DFT results

crystal  symmetry  case  measured  functional  remark  theoretical smallest direct gap [eV]
GeSiO4  Fdd2  +3% uniaxial strain along [001], other dimensions held  -  r²SCAN0  -  7.330
NiZnC4N4  P4_2/mcm  at 9 GPa  -  DFT (PBEsol)  -  2.474
BaCu2SiSe4  I222  -  BaCu2SiSe4 (P3221): band gap 2.62 eV (powder)  GLLB-SC  -  2.317
Be4Mg2SeTe5  Cm  at 2 GPa  -  HSE06 hybrid DFT  -  2.927
Rb3VTe4  I-43m  on the lattice of K3VTe4  -  GW (G₀W₀@r²SCAN)  -  2.090
In3Al5As3Sb5  R3m  on the lattice of Ga3Al5As3Sb5  -  HSE06 hybrid DFT  -  0.587
Hf2Zr2S5Se3  Pm  +1.5% shear strain between [100] and [010]  -  HSE06+D3(BJ)  -  1.306
PICl6  P-421m  -  -  r²SCAN-L  -  2.227
Zn3SbI3  Pm  -  -  HSE12  -  2.117
Cd2Zn5S7  R3m  -  -  MS1  -  1.967
CsCuGeF6  P312  -  -  HSE06 hybrid DFT  -  3.165
SrTiO3  P4mm  -  SrTiO3 (cubic perovskite, Pm-3m): smallest direct gap 3.75 eV  DFT-LDA  doubtful  2.184
C13H16Ru  P2_12_12_1  at 8 GPa  -  HLE17  -  3.309
ordered InP0.375Sb0.625  Cm  Cm order with 54% unlike pairs  -  r²SCAN50  -  2.380
C3H20Cl2N2O5Pt  P-1  at 0.5 GPa  -  DD-r²SCANH  -  5.712
cadmium(II) selenide (CdSe)  P3_121  -  CdSe (hexagonal, P63mc): band gap 1.7 eV  DFT (PBEsol)  -  0.496